Simulation summary

Formula  Space group  System  experiment  Theory  Remark  Result
tetragonal Co<sub>3</sub>Zn(110) surface  P4/mmm  3.6 Å thick  -  hybrid DFT (HSE06)  doubtful: it includes the strain energy of another functional's geometry  surface formation energy 1.5 J m⁻²
rhombohedral Al<sub>6</sub>As<sub>5</sub>Sb  R3  point defect Sb<sub>As</sub><sup>0</sup> (site 2 of 3), 48-atom supercell, referenced to the pure elements  -  MACE-MPA-0 (machine-learned potential)  -  formation energy E<sub>f</sub> 0.8 eV
orthorhombic Fe<sub>2</sub>Rh<sub>2</sub>Pt<sub>5</sub>(001) surface  Fmmm  11.5 Å thick  -  DFT (PBEsol)  -  magnetization M 0.9 μB/atom
rhombohedral yttrium bromide  R-3  two-dimensional structure, 1-layer  -  HISS  doubtful  directionally averaged hole effective mass (harmonic mean) 1.336 m_e
trigonal Mg<sub>6</sub>La<sub>2</sub>Si<sub>3</sub>  P31m  point defect V<sub>La</sub><sup>0</sup>, 66-atom supercell, referenced to the pure elements  -  rSCAN  doubtful: it includes the strain energy of another functional's geometry  formation energy E<sub>f</sub> 3.8 eV
monoclinic Au<sub>5</sub>Zn<sub>2</sub>(100) surface  C2/c  12.7 Å thick  -  DFT (PBEsol)  -  surface formation energy 1.4 J m⁻²
monoclinic Cs<sub>3</sub>GaP<sub>2</sub>  P2<sub>1</sub>/c  point defect Si<sub>Ga</sub> (site 1 of 2), substituted fraction x = 1/8  -  revTPSS  -  total spin magnetic moment of the cell 1 Bohr magnetons; largest single-site spin moment (m<sub>max</sub>) 0.123 Bohr magnetons
Mo3VSe7Te  P3m1  S substituting for Se (site 4 of 7), 1 in 21  -  r2SCAN+D3(BJ)  -  density of states N(E) averaged over approximately E<sub>F</sub> ± 0.4 eV 0.181 states/eV per atom; spin polarization near E<sub>F</sub> -8.73 %; total spin magnetic moment of the cell 3.02 Bohr magnetons; largest single-site spin moment (m<sub>max</sub>) 1.078 Bohr magnetons
MgScAu2  P63/mmc  -  -  DFT (PBEsol)  -  c<sub>33</sub> 203.8 GPa; c<sub>44</sub> 22.94 GPa; Poisson's ratio from the Hill-averaged bulk and shear moduli 0.348; aggregate compressional wave velocity V<sub>P</sub> 3.896 km s⁻¹; polycrystalline shear wave velocity 1.883 km s⁻¹; Debye temperature Θ<sub>D</sub> from the average sound velocity 236.5 K
tetragonal magnesium silicide  P4/nmm  -  Mg2Si (Fm-3m): formation enthalpy = -67 kJ/mol, or -0.23 eV/atom  hybrid DFT (HSE06)  doubtful: it includes the strain energy of another functional's geometry  E<sub>f</sub> -0.1 eV atom⁻¹
tetradymite-type Sb2SeTe2  R-3m  Ge substituting for Sb, 1 in 14  -  rVV10  -  substitution energy 0.3 eV
triclinic SrGe<sub>2</sub>O<sub>5</sub>  P-1  point defect V<sub>Sr</sub><sup>0</sup>, simulation box of 48 atoms  -  r2SCAN+rVV10  -  total spin magnetic moment of the cell 2 Bohr magnetons; largest single-site spin moment (m<sub>max</sub>) 0.708 Bohr magnetons
cubic titanium trialuminide  -  point defect Sn<sub>Ti</sub>, substituted fraction x = 1/8  -  DFT (LDA)  doubtful: it includes the strain energy of another functional's geometry  substitution energy 3.3 eV
orthorhombic Sr<sub>2</sub>RuCo<sub>3</sub>Ge<sub>4</sub>  C222  -  -  r2SCAN+rVV10  -  density of states N(E) averaged over approximately E<sub>F</sub> ± 0.4 eV 0.547 states/eV per atom
tetragonal UIrSi<sub>3</sub>  I4mm  -  -  DFT (r2SCAN)  -  mean atomic volume 17 A^3/atom
monoclinic Ti<sub>5</sub>CrN<sub>6</sub>  C2/m  -  -  DFT (r2SCAN)  not the ground state  magnetization M 0.2 μB/atom